First-principles data

1. 1T-TiSe2: vdW-DF3-opt2 elastic constant C33 48.2 GPa, elastic constant C44 18.4 GPa, elastic constant C66 44.4 GPa; vs measured: C33 = 39 GPa, C44 = 14.3 GPa (trigonal, single crystal, inelastic neutron scattering), C66 = 39 GPa (trigonal, single crystal, inelastic neutron scattering)
2. cubic perovskite KNbO3: AM05 elastic constant C33 408 GPa, elastic constant C44 94.5 GPa, elastic constant C66 94.5 GPa; vs measured: C44 = 90 GPa (cubic perovskite)
3. CsCl-type LaAg: revTPSS elastic constant C33 65.4 GPa, elastic constant C44 25.1 GPa, elastic constant C66 25.1 GPa; vs measured: C44 = 20.9 GPa (270 K, elastic constant measurement)
4. Ca3Cr2Si3O12 garnet: revTPSS elastic constant C33 291 GPa, elastic constant C44 79.0 GPa, elastic constant C66 79.0 GPa; vs measured: C44 = 84 GPa (uvarovite, garnet, single crystal, 298 K)
5. cubic SrF2 (space group Fm-3m): OFR2 elastic constant C33 132 GPa, elastic constant C44 39.0 GPa, elastic constant C66 39.0 GPa; vs measured: C44 = 31.9 GPa (single crystal, 298 K, adiabatic)
6. AlB2-type ZrB2: optB86b-vdW elastic constant C33 434 GPa, elastic constant C44 254 GPa, elastic constant C66 252 GPa; vs measured: C33 = 436.1 GPa (single crystal, 300 K), C44 = 247.5 GPa (single crystal, 300 K), C66 = 255.4 GPa (single crystal, 300 K, rectangular parallelepiped resonance)
7. h-HoMnO3: BLYP elastic constant C33 298 GPa, elastic constant C44 91.2 GPa, elastic constant C66 58.6 GPa
8. delafossite CuCrO2: r²SCAN0 elastic constant C33 520 GPa, elastic constant C44 27.6 GPa, elastic constant C66 94.0 GPa; vs measured: C33 = 470 GPa (experimental value quoted from Aktas et al.)
9. chalcopyrite CuAlS2 (space group I-42d, No. 122): DFT (PBEsol) elastic constant C33 124 GPa, elastic constant C44 49.8 GPa, elastic constant C66 49.0 GPa
10. hcp Cd: RPBE elastic constant C33 29.8 GPa, elastic constant C44 7.7 GPa, elastic constant C66 9.5 GPa; vs measured: C33 = 51.22 GPa (single crystal, 300 K), C44 = 18.5 GPa (hexagonal, single crystal, 293 K, ultrasonic), C66 = 37.5 GPa (hexagonal, single crystal, 298 K)
11. C15 GdAl2: r²SCAN+D3 elastic constant C33 185 GPa, elastic constant C44 69.9 GPa, elastic constant C66 69.9 GPa; vs measured: C44 = 64.61 GPa (4 K, measured elastic constants)
12. dwornikite (NiSO4·H2O): r²SCAN+rVV10 elastic constant C33 106 GPa, elastic constant C44 38.1 GPa, elastic constant C66 15.6 GPa
13. Cl4 Cu1 Rb2 (space group Cmce, No. 64): MS2 elastic constant C33 27.1 GPa, elastic constant C44 13.4 GPa, elastic constant C66 5.5 GPa
14. MAX-phase Ti2GaN: r2SCAN meta-GGA elastic constant C33 303 GPa, elastic constant C44 131 GPa, elastic constant C66 122 GPa
15. gillespite (BaFeSi4O10): r²SCAN+D4 elastic constant C33 96.3 GPa, elastic constant C44 20.1 GPa, elastic constant C66 46.4 GPa
16. chalcopyrite ZnSnP2 (space group I-42d, No. 122): revPBE elastic constant C33 96.6 GPa, elastic constant C44 49.2 GPa, elastic constant C66 48.9 GPa